DFT results

| crystal | space group | case | measured | functional | remark | result |
|---|---|---|---|---|---|---|
| BaSeI | Immm, orthorhombic | - | - | DFT-PBEsol | - | K0 20 GPa |
| Hf2TiSi2 | C2/m, monoclinic | - | - | DFT-HSE06 | - | calculated band-gap energy 0.0 eV |
| Ba3Pd2Ag2 | Immm, orthorhombic | - | - | DFT-r2SCAN | - | E_form -0.4 eV/atom |
| PdCu8 | I4/mmm, tetragonal | -1.2% uniaxial strain along [001] | - | MVS | doubtful: the k-mesh, or the interpolation on it, may be too coarse | electronic density of states near the Fermi level (within about 0.2 eV) 0.286 states/eV per atom |
| MgLa2NbO6 | R-3, rhombohedral | - | - | DFT-r2SCAN | doubtful: a missing or small moment may come from starting with too little spin, or none | E_form -3.4 eV/atom |
| MgFePdPt | Pmma | Pmma order with 75% unlike pairs | - | DFT-r2SCAN | - | mass per unit volume 10.76 g/cc; avg. NN distance rNN 2.677 Å; lattice constant a 11.43 Å; b 3.539 Å; c-axis length 5.825 Å |
| PuSi2 | Cmmm | - | PuSi2 (I41/amd): volume = 17.99 Å³/atom (diffraction) | DFT-r2SCAN | - | V/N 19 Å^3/atom |
| NiAl3 | P63/mmc, hexagonal | on the lattice of IrAl3 | - | DFT (LDA) | - | electronic density of states near the Fermi level (within about 0.2 eV) 0.540 states/eV per atom |
| CaIn2I4 | C2/m, monoclinic | - | - | EV93 | doubtful | harmonic average of the effective mass of holes over crystal directions 1.807 m₀ |
| TeSe2 | P-3m1 | - | - | HSE06+D3(BJ) | - | structural energy difference relative to the P41212 form -114.5 meV atom⁻¹ |
| Pt5CuP | P4/mmm | -1.2% uniaxial strain along [100] | - | DFT-r2SCAN | - | V/N 15 Å^3/atom |
| Ti3Fe2Pd | P4/mmm, tetragonal | +1% biaxial strain in the (001) plane | - | DFT-PBEsol | - | electronic density of states near the Fermi level (within about 0.2 eV) 0.767 states/eV per atom; E_strain 2.534 meV atom⁻¹; average in-plane stress (tensile positive) 2.675 GPa |
| Ti2Pt2InSb | I-42d | +2.4% biaxial strain in the (001) plane | - | DFT-HSE06 | - | strain along the (001) plane normal -2.410 % |
| CoAg7 | I4/mmm | - | - | DFT-PBEsol | - | E_form 0.2 eV/atom |
| Ag12Ga3Au | Fmm2, orthorhombic | - | - | AM05 | doubtful: it includes the strain energy of another functional's geometry | E_form 0.0 eV/atom |
| Sr2CuH6 | P-3m1, trigonal | - | - | DFT-r2SCAN | - | lowest ω_opt(Γ) (< 0 if imaginary) 129.1 cm^-1 |